How well do first-principles methods describe Ruddlesden–Popper Sr2FeO3F?

Lattice constant a. Calculations give 3.909 Å with PBE+U and 3.873 Å with PBE. In the lab it is 3.854 Å (diffraction), 3.864 Å (293 K, diffraction) and 3.866 Å.

Volume. Calculations give 14.03 Å³/atom with r2SCAN+U, 14.48 Å³/atom with PBE+U, 13.94 Å³/atom with r²SCAN, 14.22 Å³/atom with PBE, 13.87 Å³/atom with r2SCAN+U+rVV10 and 14.63 Å³/atom with MACE-MPA-0 (machine-learned potential). Experiment gives 13.95 Å³/atom (diffraction) and 14.05 Å³/atom (293 K, diffraction).

Lattice constant c. Calculations give 13.34 Å with PBE and 13.27 Å with PBE+U. Measurements give 13.177 Å, 13.168 Å (293 K, diffraction) and 13.147 Å (diffraction).